Formula & Space group & Case & measured & Method & Remark & Result \\
\hline
zinc-blende CdS & F-43m & -3% biaxial strain in the (111) plane & unstrained CdS (F-43m): volume 24.81 Å³/atom (diffraction) & PBE & - & average volume per atom 25.2 A^3/atom \\
C15 Zn$_2$Zr & - & -3% uniaxial strain parallel to [001] & unstrained Zn2Zr (Fd-3m): volume 16.86 Å³/atom (diffraction) & PBEsol & - & average volume per atom 15.8 A^3/atom \\
CuHg$_2$P & Cmcm & - & - & PET-OMat-S (machine-learned potential) & doubtful: it relaxed to a cell whose proportions differ from the given one's by over 8%; without LO-TO splitting & top zone-centre optical mode 319 cm-1 \\
AuSbPF & P3m1 & - & - & PBE+D3(BJ) & - & unit cell dimension a 4.121 angstrom; length of lattice vector c 5.987 angstrom; ρ 6.951 g cm⁻³; ⟨d$_{NN}$⟩ 2.392 angstrom \\
MoTaSSe$_3$ & P3m1 & under biaxial strain of +0.5% in the (0001) plane & - & PBE+D3(BJ) & - & ε$_⊥$ (normal to the (0001) plane) -0.160 % \\
Al$_5$GaPAs$_5$ & Cm & - & - & PBEsol & - & hole effective mass m$_h$* harmonically averaged over directions 0.222 mₑ \\
GePb$_2$C$_2$ & R3m & pressure: 1.5 GPa & - & rVV10 & - & unit cell dimension a 3.852 angstrom; length of lattice vector c 50.91 angstrom; ρ 7.782 g cm⁻³; ⟨d$_{NN}$⟩ 2.104 angstrom; minimum first-shell distance around Ge 1.968 angstrom; d$_{max}$ from Ge to its first coordination shell 2.462 angstrom \\
TaScO$_4$ & P$\bar{4}$m2 & in the YTaO$_4$ lattice & - & PBE & without LO-TO splitting & top zone-centre optical mode 600 cm-1 \\